{"compound": "SnPb", "space_group": "P4/mmm", "method": "PET-OMAD-S (machine-learned potential)", "arithmetic mean of the Voigt and Reuss shear moduli [GPa]": 9.20, "Young's modulus (Voigt–Reuss–Hill average) [GPa]": 25.95, "highest Γ-point phonon frequency of the simulation cell [cm⁻¹]": 80.94, "alloy formation energy referenced to the Fm-3m phases of lead and tin [meV/atom]": 5.908, "ν_VRH": 0.410, "longitudinal sound velocity v_l (polycrystalline) [km s⁻¹]": 2.508}
{"compound": "MgCd3SeS3", "space_group": "Amm2", "method": "DFT-LDA", "remark": "doubtful", "average ε_∞": 6.148, "mean long-wavelength refractive index": 2.479}
{"compound": "ordered Ti0.5Hf0.5O2", "space_group": "I4_1/a", "method": "DFT (r2SCAN)", "mean atomic volume [Å3/atom]": 10.6}
{"compound": "ScCuIn", "space_group": "P6_3/mmc", "method": "DFT (r2SCAN)", "density of states N(E) averaged over approximately E_F ± 0.2 eV [states/eV per atom]": 0.637, "arithmetic mean of the Voigt and Reuss shear moduli [GPa]": 46.31, "Young's modulus (Voigt–Reuss–Hill average) [GPa]": 118.2, "elastic stiffness constant C11 [GPa]": 170.3, "elastic stiffness constant C12 [GPa]": 80.26, "elastic stiffness constant C13 [GPa]": 53.89}
{"compound": "PbCd4SeTe4", "space_group": "R3m", "method": "hybrid DFT (HSE06)", "theoretical E_g [eV]": 1.22}
{"compound": "Sn2PbSi", "space_group": "R3m", "method": "TM", "remark": "doubtful: the cell isn't fully relaxed", "formation energy [eV atom⁻¹]": 0.26}
{"compound": "AgLaYAl", "space_group": "F-43m", "method": "HISS", "mean atomic volume [Å3/atom]": 26.6}
{"compound": "ScSi2 (scandium disilicide)", "space_group": "Cmcm", "method": "DFT (r2SCAN)", "lowest optical-branch frequency at the BZ center (negative for an imaginary mode) [cm⁻¹]": 159.3}
{"compound": "Sr8RuRh3", "space_group": "Pm-3m", "method": "MACE-MPA-0 (machine-learned potential)", "formation energy [eV atom⁻¹]": 0.00}
{"compound": "cubic caesium cadmium chloride", "space_group": "Pm-3m", "experimental value": "CsCdCl3 (P63/mmc): optical gap = 4.75 eV (optical absorption)", "method": "B3PW91", "theoretical E_g [eV]": 3.32}
{"compound": "Hf2PtS5Se", "space_group": "P3m1", "system": "-1% axial strain in the [1-100] direction", "method": "PET-MAD-S 1.6+D3(BJ) (machine-learned potential)", "mean atomic volume [Å3/atom]": 21.2}
{"compound": "TaSe2 (tantalum(IV) selenide)", "space_group": "R-3m", "experimental value": "a = 3.428, c = 19.1 Å (3R, phase reported at Ta excess x 0.03-0.25), density = 8.593 g/cm³ (CdCl2 type, powder, X-ray density)", "method": "r2SCAN+D3(BJ)", "a-axis lattice constant [angstrom]": 3.479, "c lattice constant [angstrom]": 19.22, "calculated density [g/cm3]": 8.377, "mean nearest-neighbour distance [angstrom]": 2.590, "minimum first-shell distance around Se [angstrom]": 2.590, "longest Se bond length in the first coordination shell [angstrom]": 2.590}